Calculated properties

| Formula | Symmetry | System | Functional | Theoretical band gap [eV] | experiment |
|---|---|---|---|---|---|
| rhombohedral Rh6Mo7 | R-3m | - | r²SCAN | 0.0 | - |
| orthorhombic RhNiV2 | Cmcm | - | HSE06 | 0.0 | - |
| orthorhombic Ga2Pt4TiMg | Amm2 | on the lattice of MgScPt4Ga2 | optPBE-vdW | 0.0 | - |
| hexagonal Ga2TeSe | P-6m2 | - | evGW0@r2SCAN | 1.4 | GaTe0.5Se0.5 (alloy, monoclinic, C2/m): band gap 1.8 eV (nanostructure, photoluminescence) |